Computed values

In2ZnGeN4 [I-42m] was studied in the study of doping limits (r2SCAN+rVV10, against HSE06's band edges), where its n-type doping limit below the conduction-band bottom equals -1.30 eV and its p-type doping limit above the valence-band top equals 1.37 eV. ordered Mg0.2Cd0.8O [P3m1] was studied in HSE06, where its calculated least direct gap equals 1.01 eV. a LaCO(11-1) slab [C2/m] was studied in r2SCAN, where its surface energy equals 0.61 J/m². an IrFeEr(103) slab [Imma] was studied in r2SCAN, where its surface energy equals 2.04 J/m². Ta2Nb3C4 [C2/m] was studied in r2SCAN, where its density equals 10.38 g/cm³, its energy above competing phases equals 35 meV/atom, its cohesive energy equals 7.94 eV/atom and its states at Fermi level equals 0.28 per eV per atom. Within r2SCAN+rVV10, Hf8ON2 [C2/m] is found to have a net magnetic moment of 0.00 μB per atom. Within r2SCAN+rVV10, ordered Ba0.5Sr0.5O [R-3m] is found to have a net magnetic moment of 0.00 μB per atom. Bi2Sr5O2 [P4/mmm] was studied in r2SCAN+rVV10, where its density equals 5.75 g/cm³, its energy above competing phases equals 61 meV/atom and its cohesive energy equals 4.25 eV/atom. Experimentally, GaNbO4 (C2) has a volume of 12.59 Å³/atom (diffraction). Within HSE06, gallium orthoniobate [C2/m] is found to have a volume of 12.4 Å³ per atom. Within r2SCAN, the (20-21) surface of BaPd3In2 [P6/mmm] is found to have a surface energy of 0.94 J/m². Within HSE06, thallous nitrate-III [Pnma] is found to have a complexity factor of the electrons in HSE06 of 1.9, an electron mass in HSE06, in the lightest direction of 2.84 mₑ, an electron mass in HSE06, in the heaviest direction of 2.99 mₑ, a least vertical distance from the electrons' band to the next, near its edge, in HSE06 of 0.00 eV, an assured complexity factor of the electrons in HSE06 of 0.9 and an assured density-of-states mass of the electrons in HSE06 of 2.36 mₑ. When Zn (P63/mmc) is measured, the shear modulus is 36 GPa (hcp, commercial purity) and the Young's modulus is 100 GPa (hexagonal, 293 K). hcp Zn [P63/mmc] was studied in r2SCAN+rVV10, where its shear modulus equals 49 GPa and its Young's modulus equals 123 GPa.